First-principles data

## theta-TaN (P-6m2), (11-20) surface, 4.4 Å film
GGA-PBE results
electronic DOS in a window of about ±0.2 eV centered on the Fermi energy: 1.005 states/eV per atom

## orthorhombic NbMoSe4 (Pmma), 2D sheet, 1 ML
r2SCAN+D3(BJ)-ATM results
workfunction: 5.6 eV

## α-tin monoselenide, 2D sheet, number of layers: 3
HSE06@PBE results
E_vac − E_VBM: 4.6 eV
measured: SnSe (orthorhombic (GeS-type, Pnma)): ionisation energy = 4.92 eV ((100) face, XPS secondary cut-off)

## MgScGaO4 (R3m), neutral Sc-on-Mg antisite, 28-atom cell, from the pure elements
DFT-LDA results
remark: doubtful: it includes the strain energy of another functional's geometry
ΔEf: -0.8 eV

## (0 1 0)-oriented α-vanadium(V) oxide surface (Pmmn), 11.6 Å thick film
GGA-PBE results
computed band gap Eg: 1.2 eV
measured: bulk V2O5 (Pmmn): band gap = 2.06 eV (powder, diffuse reflectance)

## rhombohedral GeBi2Te4 (R3m), 2D sheet, 1 ML
DFT-LDA results
remark: doubtful
E_vac − E_VBM: 5.4 eV

## FeTi2P2Cl2 (Cm)
r²SCAN results
remark: doubtful
electronic DOS in a window of about ±0.2 eV centered on the Fermi energy: 0.644 states/eV per atom

## D024 HfPd3 (P63/mmc), (0001) surface, 11.6 Å film
GGA-PBE results
average distance from each atom to its closest neighbor: 2.742 Å
extent of the slab's atomic coordinates along the surface normal: 9.289 Å
minimum distance between any two atoms: 2.709 Å

## InP3O9 (Cc)
DFT-LDA results
CBM effective mass: 0.63 mₑ

## cubic perovskite potassium trifluorozincate (Pm-3m)
vdW-DF-C09 results
remark: doubtful
hole conductivity effective mass (directional harmonic mean): 1.101 mₑ

## trigonal InGa4AlN6 (P3m1), neutral antisite In on the Ga sublattice (site 2 of 4), 36-atom simulation cell
HSE06@PBE results
computed widest band gap in the vicinity of the Fermi level: 1.831 eV
computed energy gap between occupied and unoccupied states: 1.831 eV

## (1 0 0)-oriented tetragonal In2GaP3 surface (I-4m2), 6.1 Å thick film
HSE06@PBE results
computed smallest direct gap: 1.538 eV